Within PBEsol, tetragonal InBN2 (space group P-4m2) (-0.5% equibiaxial strain in (110)) is found to have a mean atomic volume of 10 Å³ per atom.
Ru2Al3 (space group I4/mmm) was studied in PET-MAD-S 1.6 (machine-learned potential), where its mean atomic volume equals 14 Å³ per atom.
In the lab, AuGa2 (Fm-3m) shows a volume of 18.57 Å³/atom (diffraction). fluorite-type AuGa2 was studied in PBE+D3, where its mean atomic volume equals 19 Å³ per atom.
Measurements on unstrained IrO2 (P42/mnm) find a volume of 10.68 Å³/atom (diffraction). tetragonal IrO2 (space group P42/mnm) (+2.4% equibiaxial strain in (001)) was studied in PBEsol, where its mean atomic volume equals 11 Å³ per atom.
As measured, La2O3 (Ia-3) at ambient pressure has a volume of 18.62 Å³/atom (diffraction). A-type La2O3 (at a pressure of 4 GPa) was studied in LDA, where its mean atomic volume equals 15 Å³ per atom.
Within PBEsol, VPdSi (space group P4/nmm) is found to have a mean atomic volume of 14 Å³ per atom.
Within r²SCAN+rVV10, hexagonal GaBNAs (space group P-6m2) (+1% equibiaxial strain in (0001)) is found to have a mean atomic volume of 16 Å³ per atom.
Experiment gives ZnSe (F-43m) a volume of 22.76 Å³/atom (diffraction). zinc-blende ZnSe was studied in PBEsol, where its mean atomic volume equals 22 Å³ per atom.